Simulation summary

Crystal  Space group  System  measured  Method  Remark  Result
PtHfSi  #216  -2% uniaxial strain along [001]  unstrained PtHfSi (Pnma): volume = 15.91 Å³/atom (diffraction)  DFT (LDA)  -  V/N 17.9 Å³/atom
InAlGaBP$_4$  #6  -  -  MS0  -  ΔE$_f$ -0.26 eV/atom
ordered Hf$_{1.5}$Zr$_{0.5}$NS  #156  on the lattice of Hf3ZrC2S2  -  DFT (r2SCAN)  -  ρ(300 K) 41.4 μΩ·cm
rutile IrO$_2$  -  +2% uniaxial strain along [110], other dimensions held  -  DFT (LDA)  -  density of states within about 0.2 eV of the Fermi energy 0.484 states/eV per atom; strain energy 6.722 meV atom⁻¹; applied uniaxial stress (σ > 0 for tension) 10.56 GPa
Hg$_3$NCl$_3$  #6  -  -  SOGGA  doubtful  ΔE$_f$ -0.14 eV/atom
Cu$_2$Te  #12  -  -  PBEsol+D3(BJ)  -  density of states within about 0.2 eV of the Fermi energy 0.244 states/eV per atom
PtCo2NiGe2  Pmm2  -  -  hybrid DFT (HSE06)  doubtful: the cell isn't fully relaxed  V/N 13.6 Å³/atom
CoLi$_3$O$_4$  #65  on the lattice of Li3IrO4  -  OFR2  -  highest spin magnetic moment among all atomic sites 1.205 μB